{"compound": "ordered K1.5Na0.5SO4", "space_group": "P-3m1, trigonal", "system": "10 GPa", "method": "DFT-PBEsol", "lowest optical phonon at the zone centre (negative if imaginary) [cm⁻¹]": 72.42, "mean electronic relative permittivity": 2.579, "long-wavelength refractive index (mean over directions)": 1.606, "birefringence (extraordinary less ordinary index)": 0.025, "measured": "K1.5Na0.5SO4 (aphthitalite, P-3m1) at ambient pressure: refractive index = 1.492 (at 589 nm, along c); K1.5Na0.5SO4 (glaserite, P-3m1) at ambient pressure: size of the birefringence = 0.006"}
{"compound": "1T-VTe2", "space_group": "P-3m1", "method": "PBE+D3(BJ)", "density of states at the Fermi level [states/eV per atom]": 0.594, "mean Fermi velocity [10⁵ m/s]": 3.457, "spin polarisation near the Fermi level [%]": -6.53, "largest spin moment on one atom [μB]": 0.755}
{"compound": "LaTaO4", "space_group": "P-4m2, tetragonal", "method": "PET-OMat-S (machine-learned potential)", "volume [Å³ per atom]": 13, "measured": "LaTaO4 (Cmc21): volume = 13.70 Å³/atom (diffraction)"}
{"compound": "ordered LiCuSe0.5Te0.5", "space_group": "P4mm, tetragonal", "method": "DFT-r2SCAN", "electron effective mass [electron masses]": 0.26}